Simulation summary

ZrAgGa in P-62m was studied in PET-MAD-S 1.6 (machine-learned potential), where its average volume per atom equals 19 A^3/atom.

Within DFT-r2SCAN, KTlO in C2/m (+0.8% uniaxial strain along [100]) is found to have an average volume per atom of 24 A^3/atom. When unstrained KTlO (C2/m) is measured, the volume is 23.41 Å³/atom (diffraction).